macedonite (PTO), +1% equibiaxial strain in (001) by DFT (PBEsol) -> C13 72.27 GPa, C33 61.07 GPa, C44 50.45 GPa, elastic strain energy 1.003 meV atom⁻¹, half-trace of the in-plane stress tensor (compression negative) 1.387 GPa, Hill-averaged Poisson ratio 0.262 [measured: unstrained PbTiO3 (P4mm): C13 77 GPa (single crystal, Brillouin scattering), C33 70 GPa (single crystal, Brillouin scattering); unstrained PbTiO3 (perovskite, P4mm): C44 65 GPa (300 K, Brillouin scattering), Poisson's ratio 0.2 (ceramic, approximate)]
CaCN2 [R-3m], -0.8% biaxial strain in the (0001) plane by DFT (PBEsol) -> C13 59.73 GPa, C33 222.5 GPa, C44 6.17 GPa, elastic strain energy 0.760 meV atom⁻¹, half-trace of the in-plane stress tensor (compression negative) -0.909 GPa, Hill-averaged Poisson ratio 0.386